DFT results

Sc2In (P63/mmc), -3.6% biaxial strain parallel to (10-10); r²SCAN; lattice constant c 6.062 Å; theoretical density 5.129 g cm⁻³; mean NN distance 2.932 Å; shortest In–X distance (X in the first shell) 2.882 Å; distance from In to its farthest first-shell neighbor 3.423 Å; strain along the (10-10) plane normal 2.910 % [experiment: unstrained Sc2In (P63/mmc): a = 5.05, c = 6.3 Å (powder)]
ordered Ta2.5Nb2.5Si3 (I-4); GGA-PBE; a 6.576 Å; lattice constant c 11.92 Å; theoretical density 9.905 g cm⁻³; mean NN distance 2.572 Å; shortest Nb–X distance (X in the first shell) 2.578 Å; distance from Nb to its farthest first-shell neighbor 3.254 Å
MoO3, sheet, +2.4% biaxial strain in its plane; HSE06@PBE; IP 9.74 eV
Hf2Zr2S3Se5 (P3m1), +3% biaxial strain in the (0001) plane; DFT-LDA (remark: doubtful: the gap is so narrow that the bands may be inverted); electron effective mass m* 0.54 mₑ
Ce2YScO6 (P3m1), 6 GPa; LAK; net spin moment 0.20 μ_B/atom
ordered Ta0.25Nb0.75Co2 (R3m), biaxially strained by +2% in the (0001) plane, cell otherwise fixed; GGA-PBE; average DOS within approximately ±0.4 eV of the Fermi level 1.626 states/eV per atom; degree of spin polarisation around E_F -9.09 %; highest spin magnetic moment among all atomic sites 0.465 Bohr magnetons; mean in-plane stress (negative in compression) 9.802 GPa
Mo7Ag (C2/m); GGA-PBEsol; heat of formation 0.24 eV per atom
AgAu3O2 (R-3m); AM05; electron effective mass m* 0.82 mₑ
Sn3Ge4Si5 (P3m1), -0.5% biaxial strain parallel to (0001); GFN1-xTB (tight binding); strain-induced change in total energy 0.479 meV/atom; mean in-plane stress (negative in compression) -0.600 GPa
211 MAX phase V2AlC, uniaxially strained by +1% along [0001]; DFT-LDA; average DOS within approximately ±0.2 eV of the Fermi level 0.546 states/eV per atom; strain-induced change in total energy 1.074 meV/atom; uniaxial stress (tension positive) 2.910 GPa
Fe2Co3PdNi2 (Pmm2); GGA-PBE; average DOS within approximately ±0.2 eV of the Fermi level 0.780 states/eV per atom; degree of spin polarisation around E_F -59.05 %; highest spin magnetic moment among all atomic sites 2.839 Bohr magnetons
InGa2P2Sb (Imm2); GGA-PBE; Debye characteristic temperature from elastic data 302.0 K
Si5C3Ge2 (I-4m2), +1.2% uniaxial strain along [001]; GGA-PBEsol (remark: doubtful); strain-induced change in total energy 1.060 meV/atom
InCrBr3 (P21/c), biaxially strained by -1.5% in the (001) plane, cell otherwise fixed; rev-vdW-DF2 (remark: doubtful: the gap is so narrow that the bands may be inverted); electron effective mass m* 1.09 mₑ
rock-salt MgS; GLLB-SC; theoretical energy gap 5.40 eV
W2MoN3 (R3), -0.8% biaxial strain in the (0001) plane; PET-MAD-S 1.6 (machine-learned potential); strain-induced change in total energy 0.835 meV/atom; mean in-plane stress (negative in compression) -1.346 GPa
LiAg3I4 (C2/m); GGA-PBE; mean bond length between the I site and its 6 nearest neighbours 3.073 Å
ordered PdGe0.125Si0.875 (Cm); GGA-PBEsol; average DOS within approximately ±0.4 eV of the Fermi level 0.272 states/eV per atom
Cu12Sn3Sb (Pmm2), -1.5% biaxial strain in the (001) plane; r²SCAN; a 5.371 Å; b 8.391 Å; lattice constant c 4.982 Å; theoretical density 9.173 g cm⁻³; mean NN distance 2.601 Å; shortest Cu–X distance (X in the first shell) 2.568 Å
InGaO3 (R-3), +2% biaxial strain in the (0001) plane; HSE06@PBE; theoretical energy gap 2.68 eV [experiment: unstrained InGaO3 (β-Ga2O3 type, C2/m): band gap 3.3 eV (approximate)]
C2Si (P3m1), biaxially strained by -3.6% in the (0001) plane, cell otherwise fixed; GGA-PBE; static dielectric constant 9.0
LiAlSbNbO6 (Pm); GGA-PBEsol; mean bond length between the Sb site and its 3 nearest neighbours 2.221 Å
SnBi2Te4, 2D sheet; GGA-PBEsol; electron affinity 4.39 eV
Ti3GeO8 (Cmmm), biaxially strained by +2.4% in the (010) plane, cell otherwise fixed; rigid-ion Morse (force field); strain-induced change in total energy 21.36 meV/atom; mean in-plane stress (negative in compression) 13.16 GPa